HSE predicts that HfNb<sub>3</sub>O<sub>8</sub> (space group R-3m) ((0001) plane strained biaxially by +2%) has a near-Fermi-level density of states (DOS, window half-width ≈ 0.4 eV) of 0.379 states/eV per atom.
HSE gives UAu<sub>2</sub>Si<sub>2</sub> (space group I4/mmm) a near-Fermi-level density of states (DOS, window half-width ≈ 0.4 eV) of 0.246 states/eV per atom and a maximum site-projected spin moment of 2.644 μ_B. Experimentally, UAu2Si2 (I4/mmm) has an ordered moment of 0.9 μB (tetragonal ThCr2Si2 type, single crystal, for U, 2 K, single-crystal neutron diffraction with bulk magnetization).
rev-vdW-DF2 gives arsenic dioxide (space group Pmna) (at 1.5 GPa) a near-Fermi-level density of states (DOS, window half-width ≈ 0.4 eV) of 0.042 states/eV per atom.
r²SCAN predicts that TiNi<sub>3</sub>Ge<sub>2</sub> (space group P6<sub>3</sub>/mmc) (under uniaxial strain of -1.6% in the [0001] direction) has a near-Fermi-level density of states (DOS, window half-width ≈ 0.4 eV) of 0.666 states/eV per atom, an E<sub>strained</sub> − E<sub>unstrained</sub> of 2.230 meV/atom and an axial stress under uniaxial loading (tensile positive) of -3.634 GPa.
vdW-DF2 predicts that Ag<sub>3</sub>Rh<sub>3</sub>Ir<sub>6</sub>Al<sub>4</sub> (space group Cm) has a near-Fermi-level density of states (DOS, window half-width ≈ 0.4 eV) of 0.858 states/eV per atom.
HISS predicts that Hf<sub>3</sub>MnPd<sub>12</sub> (space group P4/mmm) (+3% [001]/[110] shear strain) has a near-Fermi-level density of states (DOS, window half-width ≈ 0.4 eV) of 0.169 states/eV per atom and a spin polarisation near the Fermi level of 0.56 %.
GGA-PBEsol predicts that Ti5Mo3C2N2 (space group C2) (+6.75% shear strain between [100] and [010]) has a near-Fermi-level density of states (DOS, window half-width ≈ 0.4 eV) of 0.630 states/eV per atom, an E<sub>strained</sub> − E<sub>unstrained</sub> of 17.53 meV/atom and a tangential stress of 6.830 GPa.
vdW-DF-cx gives Y<sub>3</sub>ZnGa<sub>2</sub> (space group I4/mmm) a near-Fermi-level density of states (DOS, window half-width ≈ 0.4 eV) of 0.605 states/eV per atom.
GGA-PBEsol predicts that La6GeTe3S2 (space group C2/m) (+2.4% uniaxial strain along [010], other dimensions held) has a near-Fermi-level density of states (DOS, window half-width ≈ 0.4 eV) of 0.494 states/eV per atom, an E<sub>strained</sub> − E<sub>unstrained</sub> of 5.645 meV/atom and an axial stress under uniaxial loading (tensile positive) of 2.492 GPa.
GGA-PBEsol predicts that RuCo<sub>3</sub>NiAg<sub>3</sub> (space group P1) (47% unlike-species pairs, P1 ordering) has a near-Fermi-level density of states (DOS, window half-width ≈ 0.4 eV) of 1.079 states/eV per atom, a spin polarisation near the Fermi level of -52.18 %, a maximum site-projected spin moment of 1.815 μ_B and an energy relative to the P1 ordering with 40% unlike pairs of 9.207 meV/atom.
BEEF-vdW gives Y3Co7Pt2 (space group R-3m) a near-Fermi-level density of states (DOS, window half-width ≈ 0.4 eV) of 1.166 states/eV per atom, a spin polarisation near the Fermi level of -59.38 % and a maximum site-projected spin moment of 1.328 μ_B.
HSE gives Cr<sub>4</sub>SbP<sub>7</sub> (space group P1) (at 10 GPa) a near-Fermi-level density of states (DOS, window half-width ≈ 0.4 eV) of 0.166 states/eV per atom.